DFT results

Calculations on Cr₁₀In₂SnGe₃ (chromium indium tin germanide) (Fmm2) with DFT-PBE yield a volume of 15.2 Å³ per atom.
Calculations on Mg₂SSe (R3̄m) (-1.2% biaxial strain parallel to (112̄0)) with PBEsol+D3(BJ) yield a volume of 18.1 Å³ per atom.
Calculations on WReS4 (P-6m2) with rev-vdW-DF2 yield a volume of 17.8 Å³ per atom.
Calculations on KLaSnNbO₆ (F4̄3m) (under 2.5 GPa pressure) with DFT-PBEsol yield a volume of 12.9 Å³ per atom.
Calculations on the Ti-V-Ni-Al compound Ti₃VNi₂Al₆ (P2/m) with DFT-PBE yield a volume of 14.6 Å³ per atom.
Calculations on calcium fluoride (CaF₂) (P4/mmm) with DFT-PBEsol yield a volume of 13.4 Å³ per atom. When CaF2 (Fm-3m) is measured, the volume is 13.50 Å³/atom (100 K, diffraction).
Calculations on Chevrel-phase LiMo₆Se₈ with GFN1-xTB (tight binding) yield a volume of 20.6 Å³ per atom.
With EAM (force field), we obtain for PdNi9Al2 (P4/mmm) (-2% biaxial strain in the (001) plane) a volume of 11.9 Å³ per atom.
With DFT-PBEsol, we obtain for TlYGe₂N₄ (I4̄) a volume of 14.3 Å³ per atom.
Calculations on BaHgF4 (R-3m) (at 4 GPa) with PET-OMat-S (machine-learned potential) yield a volume of 16.9 Å³ per atom.
With DFT-PBE, we obtain for Pb₄S₂SeTe (P2/m) (-1% biaxial strain parallel to (001)) a volume of 29.5 Å³ per atom.
With LAK, we obtain for In2PAs (R3m) (+2% uniaxial strain along [11-20]) a volume of 28.6 Å³ per atom.
Calculations on the Ag-Au-Sn compound Ag₂AuSn (Pm) with DFT-PBE yield a volume of 19.7 Å³ per atom.
Calculations on MnCoTe2S2 (Pm) (+3.6% biaxial strain in the (001) plane) with PET-OMat-S (machine-learned potential) yield a volume of 18.9 Å³ per atom.
With DFT-r2SCAN, we obtain for LuS (F-43m) a volume of 26.0 Å³ per atom. Experimentally, LuS (Fm-3m) has a volume of 19.12 Å³/atom (diffraction).
Calculations on In2NSe (R-3m) with PET-OMat-S (machine-learned potential) yield a volume of 18.7 Å³ per atom.
Calculations on nickel (Ni) with DFT (LDA) yield a volume of 10.1 Å³ per atom. In the lab, it shows a volume of 10.94 Å³/atom (diffraction).
Calculations on γ-TiCu (P4/nmm) with DFT (LDA) yield a volume of 13.4 Å³ per atom. Experimentally, TiCu (P4/nmm) has a volume of 14.22 Å³/atom (diffraction).
With r2SCAN+rVV10, we obtain for SnGeSe₂ (Pmc2₁) (uniaxial [100] strain of -4.5%) a volume of 25.3 Å³ per atom.
With GFN1-xTB (tight binding), we obtain for bct tin (I4/mmm) (-1.2% biaxial strain parallel to (110)) (remark: doubtful: it relaxed to a cell whose proportions differ from the given one's by over 8%) a volume of 20.0 Å³ per atom. Experimentally, unstrained Sn (I4/mmm) has a volume of 29.51 Å³/atom (diffraction).
With SevenNet-0 (machine-learned potential), we obtain for Sr₂BiTaO₆ (strontium bismuth tantalum oxide) (Amm2) (+1% biaxial strain parallel to (010)) a volume of 17.7 Å³ per atom.
Calculations on Sn₃S₅Se (P3m1) (+1.5% biaxial strain parallel to (0001)) with PBE+D3(BJ) yield a volume of 23.4 Å³ per atom.
Calculations on Ba₂ZnN₂ (barium zinc nitride) (I4/mmm) (-1% biaxial strain parallel to (100)) with DFT (LDA) yield a volume of 21.0 Å³ per atom. When unstrained Ba2ZnN2 (I4/mmm) is measured, the volume is 22.51 Å³/atom (diffraction).
Calculations on L11 NiCu with PET-MAD-S 1.6 (machine-learned potential) yield a volume of 10.8 Å³ per atom.
Calculations on Sn2CGe (Cm) with DFT-r2SCAN yield a volume of 21.8 Å³ per atom.
With DFT-PBE, we obtain for WTi₂SnS₈ (tungsten titanium tin sulfide) (C2/m) a volume of 21.4 Å³ per atom.
Calculations on Sn₂SiGe₃ (P3m1) (+0.75% biaxial strain parallel to (0001)) with GFN1-xTB (tight binding) yield a volume of 26.8 Å³ per atom.
With optB88-vdW, we obtain for Li2BiPO6 (P4/m) (at 6 GPa) a volume of 10.9 Å³ per atom.
Calculations on WSSe (P3̄m1) (uniaxial [112̄0] strain of -1%) with GFN1-xTB (tight binding) yield a volume of 17.8 Å³ per atom.
Calculations on the Ni-Sc compound NiSc (Pm3̄m) (-1.5% biaxial strain parallel to (001)) with MACE-MPA-0 (machine-learned potential) yield a volume of 15.7 Å³ per atom. Measurements on unstrained NiSc (Pm-3m) find a volume of 15.94 Å³/atom (diffraction).
Calculations on TiVSiGe (Pm) (-0.8% biaxial strain parallel to (010)) with DFT (LDA) yield a volume of 13.7 Å³ per atom.
Calculations on NaZnP (sodium zinc phosphide) (P4/nmm) (uniaxial [001] strain of +1.5%) with PET-OMAD-S (machine-learned potential) yield a volume of 18.5 Å³ per atom.